First-principles data

DFT (PBEsol) gives tetragonal ordered Ga2Si0.5Ge0.5S (I-4) a computed band gap of 1.0 eV.

r2SCAN meta-GGA predicts that MnP-type NiSi (Pnma) (-1% biaxial strain in the (100) plane) has a computed band gap of 0.0 eV. Experiment gives unstrained NiSi (Pnma) a band gap of 0 eV (metallic, no gap).

HSE06+D3(BJ) predicts that PoTeSe4 (P2/m) has a computed band gap of 0.6 eV.

HSE06+D3 predicts that monoclinic GaCl2Br (C2/m) (at 1.5 GPa) has a computed band gap of 5.1 eV.

r2SCAN meta-GGA gives monoclinic AlLaSeS (Pm) a computed band gap of 1.0 eV.

DD-RSH-CAM gives monoclinic Sb2O3 (P21/c) a computed band gap of 3.8 eV. Measurements on Sb2O3 (phase not stated) find a band gap of 4.2 eV.

QSGW predicts that MgTe (F-43m) has a computed band gap of 4.5 eV. When it is measured, the band gap is 3.5 eV (quoted in the Experimental column of Table 1).

r2SCAN meta-GGA gives orthorhombic HgCs2Br (Cmcm) a computed band gap of 0.0 eV.

HSE06 hybrid DFT gives trigonal Pt3NbS8 (P-3m1) (at the lattice parameters of NbSn3S8) a computed band gap of 0.0 eV.

r2SCANh predicts that tetragonal CO2 (P42/mnm) has a computed band gap of 8.1 eV.

SOGGA gives orthorhombic BiInS3 (Pnma) a computed band gap of 1.3 eV. Experimentally, BiInS3 (Pnma) has a band gap of 1.3 eV (film, 500 nm, optical absorption).

TPSSh predicts that monoclinic V2PdO6 (C2/m) has a computed band gap of 2.3 eV.

r2SCAN meta-GGA gives A15 GaV3 (at the lattice parameters of V3Al) a computed band gap of 0.0 eV. Experiment gives unstrained GaV3 (β, Cr3Si type, Pm-3n) a band gap of 0 eV (a metal, no gap).

HSE06 hybrid DFT predicts that RuNbCN (Amm2) (on the lattice of RuMoCN) has a computed band gap of 0.0 eV.

evGW@r2SCAN gives tetragonal Zn2SnCdTe4 (I-4) (+1.5% [001] uniaxial strain) a computed band gap of 1.2 eV.

HSE06 hybrid DFT predicts that GeSe (R-3m) (+1.2% shear strain between [1-100] and [11-20]) has a computed band gap of 0.2 eV. Measurements on unstrained GeSe (Pnma) find a band gap of 1.08 eV (powder, optical reflectance).

DFT (PBEsol) gives monoclinic ordered Zn0.5Cd0.5P2 (Pc) a computed band gap of 1.3 eV.

HSE06 hybrid DFT predicts that orthorhombic NiGe (Pnma) ((010) biaxial strain, ε = +0.8%) has a computed band gap of 0.0 eV.

PBEsol0 predicts that cubic ordered Al0.25In0.75N (P-43m) has a computed band gap of 2.2 eV.

r2SCAN+rVV10 gives monoclinic BiLu2AsO8 (C2) ((001) biaxial strain, ε = -2.4%) a computed band gap of 2.0 eV.

HSE12s predicts that rhombohedral KNbO3 (R3m) has a computed band gap of 3.9 eV.

HSE06 hybrid DFT predicts that CsK2YNb2O8 (P-3m1) has a computed band gap of 6.0 eV.

HISS+SOC gives orthorhombic SnCa2Te3 (Immm) (+1% [010] uniaxial strain) a computed band gap of 1.6 eV.

HSE06 hybrid DFT gives tetragonal ordered CuGe0.5Si0.5As2 (I-42m) a computed band gap of 0.0 eV.